Computed values

Within PBEsol, MgCdNF (P3m1) (+1.5% biaxial strain in the (0001) plane) (remark: without LO-TO splitting) is found to have a highest-frequency Γ mode without LO–TO splitting of 555 cm-1. Within PBEsol, Mo3Ru3Al5 (Cm, #8) ((001)-plane biaxial strain: -2.4%) is found to have a DOS within ~0.4 eV of E_F of 0.700 states/eV per atom, a strain-induced change in total energy of 14.13 meV per atom and an average in-plane stress (tensile positive) of -6.761 GPa. Within PBE, ordered AlSb0.75As0.25 (Amm2, #38) is found to have an average volume per atom of 28.5 Å³/atom. Pb2Si3Ge5 (I-4m2) was studied in r2SCAN, where its ΔE_f equals 0.18 eV atom⁻¹. Within SevenNet-l3i5 (machine-learned potential), TaMoC2 (Pmm2, #25) is found to have a ΔE_f of -0.17 eV atom⁻¹. BaCaGa4O8 (Imm2) (+2% biaxial strain in the (001) plane) was studied in PBE+D3, where its theoretical lowest direct band-gap energy E_dir equals 3.116 eV. Within LDA, Ge9Sn2Si (Cm) is found to have a min. Sn–1NN distance of 2.576 Å and a largest Sn–ligand distance in the first coordination shell of 2.595 Å. Mg2FeVO6 (P4/mmm) was studied in PBEsol, where its magnetic moment equals 0.24 μ_B/atom. Within TPSS, GdNi5 (P6/mmm) (-1.5% uniaxial strain along [11-20]) is found to have a DOS within ~0.2 eV of E_F of 0.947 states/eV per atom, a spin polarization near E_F of -25.01 % and a maximum atom-resolved spin moment of 6.684 μ_B. ordered AlP0.75As0.25 (Cm, #8) was studied in PBEsol, where its polycrystalline longitudinal sound velocity equals 7.219 km/s, its transverse sound velocity v_t of the polycrystalline aggregate equals 4.025 km/s and its Debye temperature (elastic) equals 483.4 K. Within LDA, CuPt-ordered Ga0.5Al0.5As (-1.5% [0001] uniaxial strain) is found to have an average volume per atom of 22.2 Å³/atom. AgBiO3 (R-3) (+2.4% uniaxial strain along [0001]) was studied in PBEsol, where its average volume per atom equals 14.6 Å³/atom. Experimentally, unstrained AgBiO3 (R-3) has a volume of 14.81 Å³/atom (diffraction). Within r2SCAN, CoAg (P-6m2) (remark: doubtful: it includes the strain energy of another functional's geometry) is found to have a ΔE_f of 0.41 eV atom⁻¹. Within PBE, Ti6AlSiC4 (P-6m2) is found to have an average volume per atom of 12.4 Å³/atom. V5B2Si T2 phase (-1% [001] uniaxial strain) was studied in MACE-MPA-0 (machine-learned potential), where its average volume per atom equals 11.3 Å³/atom. As measured, unstrained V5B2Si (I4/mcm) has a volume of 11.38 Å³/atom (diffraction). Within PET-OMAD-S (machine-learned potential), AlAs (Cmcm, #63) is found to have a ΔE_f of -0.23 eV atom⁻¹. In experiments on AlAs (F-43m), the formation enthalpy is -27.8 kcal/mol (298 K). Within PBE, BaHfMoO6 (F-43m, #216) is found to have a direction-averaged optical dielectric constant of 6.194. Y3Ga8 (Immm) was studied in r2SCAN+rVV10, where its average volume per atom equals 19.6 Å³/atom. Within PBEsol, Si3TiO8 (P-43m, #215) is found to have a directionally averaged hole effective mass (harmonic mean) of 2.378 m₀. CaF2-type PtAl2 was studied in PBEsol, where its D_calc equals 8.071 g/cm³, its average distance from each atom to its closest neighbor equals 2.553 Å, its a equals 5.896 Å and its average Al-site bond length (4 nearest neighbors) equals 2.553 Å. Experiment gives it a density of 7.963 g/cm³ (X-ray) and a = 5.91 Å (fluorite, 298 K). Within PBEsol, AlNbC2 (P3m1, #156) is found to have an average volume per atom of 11.8 Å³/atom. TmYAg2 (Fm-3m) (+1.5% biaxial strain in the (111) plane) was studied in PBE, where its average volume per atom equals 24.7 Å³/atom. Within PET-MAD-S 1.6 (machine-learned potential), rock-salt HfN (Fm-3m, #225) is found to have an average volume per atom of 11.6 Å³/atom. When HfN (Fm-3m) is measured, the volume is 11.53 Å³/atom (diffraction). Within r2SCAN, Ag3BiS3 (R3c, #161) is found to have an average volume per atom of 22.8 Å³/atom.